Calculated properties

GW (G0W0@PBE) run on wurtzite gallium phosphide, uniaxial [1-100] strain of +1.5%, laterally clamped finished: calculated band gap = 2.0 eV; vs measured: GaP (P63mc): band gap 2.19 eV (nanostructure, film, 10 K, photoluminescence excitation)
PBE run on NaI (space group Fm-3m), +0.5% biaxial strain in the (111) plane finished: calculated band gap = 3.5 eV; vs measured: unstrained NaI (Fm-3m): band gap 5.9 eV (at an uncertain temperature)
LDA (VWN) run on GeIn3SbSe7 (space group P3m1), on the lattice of GeBi3SbSe7 (remark: doubtful: the gap is so narrow that the bands may be crossed or inverted) finished: calculated band gap = 0.0 eV
HSE06@PBE run on SnWO₅ (space group I4mm) finished: calculated band gap = 3.9 eV
RPBE run on Mg₃ZnO₄ (space group P4/mmm) finished: calculated band gap = 2.5 eV
HSE06@PBE run on T1-phase sodium niobate (space group Cmcm), -4.5% biaxial (001) strain at constant perpendicular cell length finished: calculated band gap = 3.7 eV; vs measured: unstrained NaNbO3 (Pbcm): band gap 3.4 eV (photoconductivity)
PW91+SOC run on rhombohedral germanium telluride, ε_biax = -2.4% in the (10-10) plane (remark: doubtful: the gap is so narrow that the bands may be crossed or inverted) finished: calculated band gap = 0.0 eV; vs measured: unstrained GeTe (distorted rock salt, R3m): band gap 0.6 eV
r2SCAN run on strontium iron niobate (space group P4/mmm), constrained to the Ba₂FeNbO₆ lattice finished: calculated band gap = 0.0 eV; vs measured: unstrained Sr2FeNbO6 (cubic double perovskite, Fm-3m): band gap 2.06 eV
GW (G0W0@LDA) run on magnesium telluride (space group P6₄22) finished: calculated band gap = 2.7 eV; vs measured: MgTe (F-43m): band gap 3.5 eV (quoted in the Experimental column of Table 1)
PBEsol run on Fe3Co2Ni7 (space group P-4m2), +2.4% biaxial strain in the (001) plane, other dimensions held finished: calculated band gap = 0.0 eV
HSE06 run on BST50 (space group Amm2) finished: calculated band gap = 3.4 eV; vs measured: Ba0.5Sr0.5TiO3 (alloy, Pm-3m): optical gap 3.2 eV (film, spin-coated at 8000 rpm on Si, annealed at 850 C, Tauc plot from reflectance)
WC run on ScAlN₂ (space group P3m1) finished: calculated band gap = 3.0 eV